With DFT (PBE), we obtain for intermetallic TiAg2Al [P4mm, no. 99] (in the unit cell of TiCu2Al) a near-Fermi-level density of states (DOS, window half-width ≈ 0.2 eV) of 0.573 states/eV per atom and an average vF of 4.109 10⁵ m/s. With PET-MAD-S 1.6 (machine-learned potential), we obtain for intermetallic W2RhAl5 [P4/mmm, no. 123] a frequency of the lowest Γ-point optical mode (negative values denote imaginary frequencies) of 58.96 cm^-1. Calculations on rock-salt barium sulphide with DFT (PBEsol) yield a GH of 26.01 GPa, an E_Hill of 65.80 GPa, a C11 of 104.7 GPa, a C12 of 17.67 GPa and a C44 of 18.19 GPa. Calculations on barium trisulfide [P-42_1m, no. 113] (-2% isotropic strain within the (110) plane) with PET-OMat-S (machine-learned potential) yield an average volume per atom of 25.0 Å³/atom. Experimentally, unstrained BaS3 (P21212) has a volume of 24.16 Å³/atom (diffraction). Calculations on PdS [P63/mmc] with DFT (PBEsol) yield a frequency of the lowest Γ-point optical mode (negative values denote imaginary frequencies) of 88.22 cm^-1. Calculations on the lanthanum copper arsenide LaCuAs2 [P4/nmm, no. 129] with DFT (PBEsol) yield a formation energy from the elements of -0.89 eV atom⁻¹. With DFT (PBE), we obtain for intermetallic Ta2WCu [P4/mmm, no. 123] a near-Fermi-level density of states (DOS, window half-width ≈ 0.2 eV) of 0.887 states/eV per atom and an average vF of 3.063 10⁵ m/s. Calculations on ordered In0.5Al0.5As0.5Sb0.5 [P3m1, no. 156] with DFT (PBEsol) (remark: doubtful: the gap is so narrow that the bands may be crossed or inverted) yield a calculated minimum direct band gap of 0.018 eV. With DFT (PBEsol), we obtain for ilmenite-type zinc metasilicate a calculated E_gap of 3.85 eV. With DFT (PBE), we obtain for the yttrium gold germanide YAuGe [P6_3mc, no. 186] an average volume per atom of 21.2 Å³/atom. Experimentally, it has a volume of 20.52 Å³/atom (diffraction). With HSE06@PBE, we obtain for CaMgGe [F-43m] a calculated E_gap of 1.11 eV. Calculations on ordered HgSe0.5Te0.5 [P-4m2, no. 115] with DFT (PBEsol) yield an average volume per atom of 31.8 Å³/atom. Calculations on antifluorite rubidium selenide [Fm-3m, no. 225] with SevenNet-0 (machine-learned potential) yield an average volume per atom of 44.8 Å³/atom. When it is measured, the volume is 42.97 Å³/atom (diffraction). With HSE06 hybrid DFT, we obtain for Ba2CuO2Cl [R-3m] (+1% uniaxial strain along [0001]) a calculated E_gap of 3.97 eV. Calculations on PdCu2Sn [P-6m2] with DFT (PBE) yield an average volume per atom of 17.4 Å³/atom. With PBE0@PBE, we obtain for the indium aluminum nitride InAl2N3 [P-3m1, no. 164] (in the unit cell of GaAl2N3) a calculated minimum direct band gap of 6.087 eV. With DFT (PBEsol), we obtain for sinoite (disilicon dinitride oxide) (pressure: 8 GPa) a directional harmonic mean hole mass ⟨1/mh*⟩⁻¹ of 1.510 m_e, a GH of 89.73 GPa, an E_Hill of 206.4 GPa, a Poisson's ratio (Hill) of 0.150 and a polycrystalline longitudinal elastic wave velocity vl of 8.541 km s⁻¹. In the lab, Si2N2O (Cmc21) at ambient pressure shows a shear modulus of 92 GPa (ceramic, hot-pressed), a Young's modulus of 216.5 GPa (polycrystal, 100% dense, ultrasonic pulse-echo overlap and resonance) and a Poisson's ratio of 0.2 (ceramic, extrapolated to zero porosity, MgO additive, ultrasonic phase comparison). With DFT (PBE), we obtain for rock-salt NaBr [Fm-3m] a bulk modulus K of 19 GPa. In experiments on it, the bulk modulus is 22.6 GPa (4.2 K). With r2SCAN meta-GGA, we obtain for intermetallic W3Ru [Pm-3m, no. 221] a formation energy from the elements of 0.30 eV atom⁻¹. With GW (G0W0@PBE), we obtain for LiScS2 [R-3m] a calculated minimum direct band gap of 4.206 eV. With B3LYP, we obtain for the scandium copper sulfide ScCuS2 [P3m1, no. 156] (uniaxially strained by +1.6% along [0001]) a calculated minimum direct band gap of 2.838 eV. Experiment gives unstrained ScCuS2 (P3m1) a smallest direct gap of 2.3 eV (optical absorption). Calculations on ordered Sc0.25Ga0.25Al0.5N [P-42m, no. 111] with HSE06 hybrid DFT yield a calculated E_gap of 4.35 eV. With r2SCAN meta-GGA, we obtain for Nb [Im-3m] an average volume per atom of 18.0 Å³/atom. In the lab, it shows a volume of 17.98 Å³/atom (diffraction). Calculations on the potassium zinc antimonide KZnSb [P-6m2, no. 187] with DFT (PBEsol) yield a frequency of the lowest Γ-point optical mode (negative values denote imaginary frequencies) of 71.50 cm^-1, an average κL at 300 K of 2.517 W m⁻¹ K⁻¹, a lattice contribution to the thermal conductivity normal to the c axis at 300 K of 3.355 W m⁻¹ K⁻¹, a κph ∥ c at 300 K of 0.840 W m⁻¹ K⁻¹ and a mean κ_lat of the monoisotopic crystal at T = 300 K of 2.550 W m⁻¹ K⁻¹. With DFT (PBE), we obtain for intermetallic SrPt2 [Fd-3m, no. 227] a near-Fermi-level density of states (DOS, window half-width ≈ 0.2 eV) of 0.672 states/eV per atom. With Vashishta (force field), we obtain for 3C-SiC [F-43m] (+3% uniaxial strain along [111]) a strain energy of 9.718 meV per atom and a uniaxial stress (+ tensile, − compressive) of 10.02 GPa. With DFT (PBEsol), we obtain for GaAlN2 [P3m1] (on the lattice of InAlN2) a CBM effective mass of 0.16 m_e. Calculations on ordered Mg0.75Zn0.25F2 [Immm, no. 71] with DFT (PBEsol) yield a GH of 46.71 GPa, an E_Hill of 121.9 GPa, a maximum phonon frequency at Γ (simulation cell) of 513.2 cm^-1, a mixing enthalpy with respect to P42/mnm MgF2 and P42/mnm ZnF2 of 1.334 meV per atom, a Poisson's ratio (Hill) of 0.305 and a polycrystalline longitudinal elastic wave velocity vl of 6.775 km s⁻¹. With PET-OMAD-S (machine-learned potential), we obtain for ordered K2Se0.75S0.25 [Pm-3m, no. 221] an average volume per atom of 35.7 Å³/atom. With DFT (PBEsol), we obtain for the scandium yttrium nitride ScYN2 [R3m, no. 160] a bulk modulus K of 131 GPa. With DFT (PBEsol), we obtain for fcc iridium [Fm-3m, no. 225] (pressure: 10 GPa) a near-Fermi-level density of states (DOS, window half-width ≈ 0.2 eV) of 0.857 states/eV per atom, an average vF of 8.303 10⁵ m/s, an orientationally averaged unscreened plasma frequency of 11.00 eV and a bulk resistivity × MFP, directional mean of 3.617 10⁻¹⁶ Ω m². Experimentally, Ir (Fm-3m) has a product of resistivity and mean free path of 3.8 10⁻¹⁶ Ω m² (film, 295 K, by Fuchs' model, Fuchs-Sondheimer fit of resistivity against thickness). Calculations on D022 TaAl3 [I4/mmm] with PET-OMAD-S (machine-learned potential) yield an average volume per atom of 15.6 Å³/atom. In the lab, TaAl3 (I4/mmm) shows a volume of 15.75 Å³/atom (293 K, diffraction).